Computed values

At the r²SCAN+rVV10 level, Hg2BrCl (I4mm) shows a highest vibration at the zone centre, without the longitudinal shift of 250 cm⁻¹, a strongest Raman line between 150 and 450 cm⁻¹ of 250 cm⁻¹, a scattering efficiency of the strongest Raman line between 150 and 450 cm⁻¹ of 1250.3 10⁻⁹ per cm and steradian, a scattering efficiency of all the Raman lines between 150 and 450 cm⁻¹, longitudinal ones aside of 1378.1 10⁻⁹ per cm and steradian and a share of the strongest Raman line between 150 and 450 cm⁻¹ in the spectrum's area of 20 %.
According to rev-vdW-DF2, CaPbBr4 (P2_12_12) has a volume of 34.5 Å³ per atom.
At the r²SCAN+rVV10 level, AlF3 (P6/mmm) shows a lowest optical vibration at Γ of 148 cm⁻¹ and a highest vibration at Γ, with the longitudinal shift of 813 cm⁻¹.
According to r²SCAN+rVV10, Fr2Ba2AsP (P4mm) has a volume of 43.7 Å³ per atom.
According to r²SCAN, from the optical spectrum, ScCoSi (Pnma) has a plasma energy of the free electrons of 1.53 eV.
When Ca3SiO (Pnma) is measured, the volume is 20.98 Å³/atom (diffraction). According to HSE06 hybrid DFT, Ca3SiO (P6_3/mmc) has a volume of 21.0 Å³ per atom.
According to r²SCAN, of the electrons alone, at long wavelengths, Na2Sn2O3 (C2) has a refractive index of 2.216 and a birefringence of 0.312.
According to r2SCAN meta-GGA, CsPdH3 (P6_3/mmc) has a formation energy of -0.24 eV per atom.
At the HSE06 hybrid DFT level, Li4ScTeBr5 (C2/m) shows a calculated least direct gap of 2.85 eV and a density of 3.65 g/cm³.
According to r²SCAN+rVV10, Cu2HgF8 (I422) has a formation energy of -1.59 eV per atom.
According to r2SCAN meta-GGA, Ca4N2IBr (R-3m) has a density of 3.81 g/cm³, an energy above competing phases of 5 meV/atom and a cohesive energy of 4.07 eV/atom.
According to r²SCAN+rVV10, CsMgI3 (P6_3/mmc) has a highest vibration at Γ, without the longitudinal shift of 276 cm⁻¹, a scattering efficiency of the strongest Raman line between 120 and 400 cm⁻¹ of 0.0 10⁻⁹ per cm and steradian and a scattering efficiency of all the Raman lines between 120 and 400 cm⁻¹, longitudinal ones aside of 0.0 10⁻⁹ per cm and steradian.